Calculated properties

crystal & space group & case & method & remark & volume per atom [Å³/atom] & measured \\
\hline
Hf2Nb2C3 & C2/m & - & DFT-PBEsol & - & 13.2 & - \\
ordered Ge$_{0.25}$Sn$_{0.75}$ & Pmmn & - & MACE-MPA-0 (machine-learned potential) & - & 32.4 & - \\
Ba$_2$Al$_3$FeO$_8$ & P3 & - & DFT-PBEsol & - & 15.1 & - \\
Y$_2$CoNi$_3$Si$_4$ & P-4m2 & +1.5% biaxial strain in the (100) plane & PET-OMat-S (machine-learned potential) & - & 15.0 & - \\
F7 K1 Ti2 & Cmmm & - & DFT-r2SCAN & - & 13.1 & - \\
hafnium ditelluride & P-3m1 & - & WC & - & 28.8 & - \\
NaLi$_3$H$_4$Se$_4$ & P2 & - & DFT-HSE06 & - & 20.0 & - \\
GaNbO4 & Cmmm & - & DFT-PBEsol & - & 10.9 & GaNbO4 (C2): volume 12.59 Å³/atom (diffraction) \\
IrCu$_2$Al$_3$ & P-3m1 & - & DFT-PBEsol & - & 13.1 & - \\
C$_{12}$H$_{12}$N$_2$Te$_2$ & P-1 & at 6 GPa & HSE06+D3 & - & 9.0 & C12H12N2Te2 (P-1) at ambient pressure: volume 11.63 Å³/atom (93 K, diffraction) \\
SrEuAu$_4$Sn$_4$ & P4mm & - & DFT-PBEsol & - & 24.2 & - \\
MnRhCoSi & F-43m & -3% biaxial strain in the (001) plane & MACE-MPA-0 (machine-learned potential) & - & 12.2 & - \\
beta′-AgCd & - & +0.75% biaxial strain in the (001) plane & DFT-r2SCAN & - & 18.9 & unstrained AgCd (Pm-3m): volume 18.46 Å³/atom (diffraction) \\
FeAg8 & I4/mmm & - & EAM (force field) & - & 16.6 & - \\
Mo$_3$S$_4$Se$_2$ & Cm & - & HSE06+D3 & - & 18.5 & - \\
AuPt$_5$ & C2/m & at 16 GPa & MS1 & - & 14.4 & - \\
Ti$_3$Al$_2$Cu & P-3m1 & - & DFT-r2SCAN & - & 15.5 & - \\
Ti$_3$VS$_3$Se$_5$ & P3m1 & +1.5% uniaxial strain along [1-100] & rev-vdW-DF2 & - & 20.4 & - \\
CaAg$_2$ & Imma & +2% biaxial strain in the (001) plane & DFT-PBEsol & - & 22.7 & unstrained CaAg2 (Imma): volume 23.05 Å³/atom (diffraction) \\
UMn2Ge2 & I4/mmm & +3.6% biaxial strain in the (001) plane & DFT-PBEsol & - & 16.3 & unstrained UMn2Ge2 (I4/mmm): volume 17.12 Å³/atom (diffraction) \\
Sn$_2$ZnSb$_2$ & P3m1 & - & DFT-PBEsol & - & 26.8 & - \\
In3GaN3Sb & Amm2 & - & DFT-HSE06 & - & 18.5 & - \\
Pb$_2$NbTaO$_6$ & P4/mmm & - & DFT-r2SCAN & - & 13.4 & - \\
Ag$_2$S$_3$ & R-3m & - & HSE06+D3(BJ) & - & 16.8 & - \\
C24H28N2O4 & C2/c & at 3 GPa & PET-OMAD-S+D3(BJ) (machine-learned potential) & - & 7.5 & C24H28N2O4 (C2/c) at ambient pressure: volume 9.47 Å³/atom (173 K, diffraction) \\
W3MoO12 & Pmmm & - & WC & - & 13.9 & - \\
C$_{10}$H$_4$Cl$_4$N$_2$O$_2$ & C2/c & at 1.5 GPa & rVV10 & - & 12.2 & C10H4Cl4N2O2 (C2/c) at ambient pressure: volume 13.57 Å³/atom (173 K, diffraction) \\
Li$_4$OBr$_2$ & I4/mmm & - & revTPSS & - & 14.5 & - \\
W3S2Se2Te2 & P3m1 & at 1 GPa & PET-OMat-S+D3(BJ) (machine-learned potential) & - & 20.6 & - \\
Sc$_6$AlGaO$_2$ & Fmmm & - & DFT-r2SCAN & - & 17.0 & - \\
As$_2$SSe$_2$ & R-3m & at 8 GPa & HSE06+D3(BJ) & - & 18.6 & - \\
nitrosyl bromide & Pnma & - & SevenNet-0+D3(BJ) (machine-learned potential) & doubtful: it relaxed to a cell whose proportions differ from the given one's by over 8% & 24.1 & - \\